Simulation summary

Q: What does our DFT code (r2SCAN) give for ZnTe, doped with 10^19.3 cm⁻³ As, grown at 500 °C with anion share 0?
A: The common logarithm of the number of holes per cubic centimeter is 19.30 and the supersaturation expressed as a chemical potential difference is -0.104 eV.

Task: estimate the r2SCAN+rVV10 result for RbTa<sub>2</sub>PSe<sub>2</sub> (0001) (P6<sub>3</sub>/mmc).
Answer: vacuum work function 2.46 eV

Task: estimate the r²SCAN result for Ir4SnB4 (P42/n).
Answer: net magnetization 0.00 μB/atom

Q: What does r²SCAN give for Ba<sub>2</sub>PdAu (331) (Fm-3m)?
A: The vacuum work function is 2.25 eV.

Task: estimate the VASP (PBE) result for copper containing trace gold at 620 °C under an applied −1.5 GPa (remark: positive pressure is hydrostatic tension).
Answer: vacancy-impurity binding energy E<sub>B</sub> 0.154 eV, exchange barrier 0.749 eV, solute relaxation volume 7.40 Å^3 and log10 impurity diffusivity [cm^2/s] -12.75

Task: estimate the band alignment (HSE06, as a correction to r2SCAN+rVV10) result for Zn<sub>2</sub>P<sub>2</sub>SeS<sub>5</sub> (001) (P-1).
Answer: HSE06 driving force for photocatalytic H₂ evolution at pH 7 0.63 eV, OER driving force of photogenerated holes at pH 7 from HSE06 1.21 eV and min(HER margin, OER margin) at pH = 7 (HSE06, most stable surface) 0.63 eV

Q: What does r²SCAN give for the (110) surface of ScIr3B (Pm-3m)?
A: The surface energy is 2.44 J m⁻².

Q: What does RPBE give for Hf<sub>2</sub>Te (001) (C2/m)?
A: The ΔE_H (RPBE) is -0.55 eV, the *OH adsorption energy ΔE from RPBE is -1.59 eV and the energy of adsorption of H minus that of OH using the Hammer–Hansen–Nørskov revised PBE (RPBE) functional is 1.04 eV.

Q: What does r²SCAN give for TmPt<sub>2</sub>Sn (P6<sub>3</sub>/mmc)?
A: The formation energy per atom is -1.11 eV per atom.

Q: What does PBE give for marcasite-type RuSb2 (Pnnm)?
A: The ρ is 8.73 g cm⁻³, the formation energy with respect to competing phases is -121 meV/atom, the E<sub>coh</sub> is 4.27 eV per atom and the N(E<sub>F</sub>) is 0.03 per eV per atom.
Experimentally, it has a density of 9.063 g/cm³ (loellingite, 298 K).

Task: estimate the r²SCAN result for TlSbO<sub>2</sub> (Cc).
Answer: net magnetization 0.00 μB/atom

Q: What does r²SCAN give for LiBO<sub>2</sub> (Pna2<sub>1</sub>)?
A: The atomic volume is 7.2 A^3/atom.
When LiBO2 (P21/c) is measured, the volume is 9.26 Å³/atom (diffraction).

Q: What does r²SCAN give for NdNiSn<sub>2</sub> (Cmmm)?
A: The ρ is 8.00 g cm⁻³, the formation energy with respect to competing phases is 32 meV/atom and the N(E<sub>F</sub>) is 0.55 per eV per atom.

Task: estimate the r²SCAN result for Mg<sub>2</sub>TiO<sub>3</sub> (10-11) (P6<sub>3</sub>/mmc) (remark: may be polar).
Answer: surface energy 1.60 J m⁻²

Q: What does r²SCAN give for Pd<sub>2</sub>BiTe (10-10) (P-6m2)?
A: The surface energy is 0.62 J m⁻².

Task: estimate the r²SCAN result for ZrCu<sub>2</sub>As<sub>2</sub> (Cmcm).
Answer: net magnetization 0.00 μB/atom

Task: estimate the r²SCAN result for Al<sub>2</sub>V<sub>2</sub>Re<sub>2</sub>O<sub>15</sub> (R-3m).
Answer: formation energy per atom -2.35 eV per atom

Q: What does r2SCAN, against HSE06's band edges give for a N atom occupying an O lattice site in InRhV<sub>2</sub>O<sub>8</sub> (Pmma)?
A: The donor depth below E<sub>c</sub> is 1.85 eV, the acceptor ionisation energy (E<sub>A</sub> − E<sub>V</sub>) is 1.61 eV and the deepest defect energy level (above the VBM or below the CBM, whichever is closer) is 0.89 eV.

Q: What does our DFT code (PBEsol) give for Al2O3: the α-Al2O3(0001) surface with 1 F, 1 O and 1 H added, structure 917537?
A: The E<sub>rel</sub> (start = 0) is 1.00 eV.

Q: What does r²SCAN give for Dy2Ni3B6 (Cmmm)?
A: The formation energy per atom is -0.62 eV per atom.

Task: estimate the r²SCAN result for PrNiSb (0001) (P6<sub>3</sub>/mmc) (non-spin-polarized).
Answer: surface energy 1.31 J m⁻²

Task: estimate the r²SCAN result for BaPd<sub>3</sub> (R-3m).
Answer: ρ 9.28 g cm⁻³, formation energy with respect to competing phases -2 meV/atom, E<sub>coh</sub> 4.09 eV per atom and N(E<sub>F</sub>) 0.76 per eV per atom

Task: estimate the HSE (32% exact exchange) result for the O dopant in Al<sub>48</sub>N<sub>48</sub> under an applied strain of −1%.
Answer: excess energy over the unstrained binary constituents 14 meV per cation

Q: What does r2SCAN+rVV10 give for CsTaB<sub>6</sub>O<sub>12</sub> (R-3)?
A: The computed minimum direct band gap is 5.34 eV.

Q: What does r2SCAN+U give for BaSrFe<sub>2</sub>O<sub>6</sub> (P4/mmm)?
A: The formation energy per atom is -2.20 eV per atom.

Task: estimate the r²SCAN result for NpAs<sub>2</sub> (P4/nmm).
Answer: net magnetization 0.00 μB/atom

Task: estimate the PET-MAD, on a structure that it relaxed and DFT didn't result for VAu<sub>4</sub> (121) (I4/m).
Answer: adsorption energy of atomic oxygen with the structure optimized and evaluated by a machine-learning potential -1.34 eV, OH adsorption energy from relaxation with a machine-learned potential -1.41 eV and adsorption energy difference E<sub>ads</sub>(O) − E<sub>ads</sub>(OH) from MLIP relaxations 0.06 eV

Q: What does r²SCAN give for Sc2MgZrAs4 (I4/mmm)?
A: The ρ is 5.07 g cm⁻³, the formation energy with respect to competing phases is 33 meV/atom, the E<sub>coh</sub> is 4.64 eV per atom and the N(E<sub>F</sub>) is 0.12 per eV per atom.

Task: estimate the r2SCAN+rVV10 result for Cs<sub>3</sub>ScAs<sub>2</sub> (110) (Ibam).
Answer: surface energy 0.30 J m⁻²

Q: What does r²SCAN give for Gd<sub>2</sub>ThC<sub>2</sub>I (P-3m1)?
A: The surface energy weighted by Wulff facet area fractions is 0.61 J m⁻², the Wulff shape flatness is 2.26, the elongation of the equilibrium crystal shape is 1 and the formation energy of a 5 nm nanoparticle is -0.620 eV per atom.

Task: estimate the DFT code (PBEsol) result for Si: the Si(001) surface with 1 Al and 3 N added, structure 550f35.
Answer: E<sub>rel</sub> (start = 0) -3.27 eV

Task: estimate the r²SCAN result for Ti<sub>5</sub>SbTe<sub>2</sub> (I4/mcm).
Answer: ρ 6.90 g cm⁻³, formation energy with respect to competing phases 171 meV/atom, E<sub>coh</sub> 4.29 eV per atom and N(E<sub>F</sub>) 0.80 per eV per atom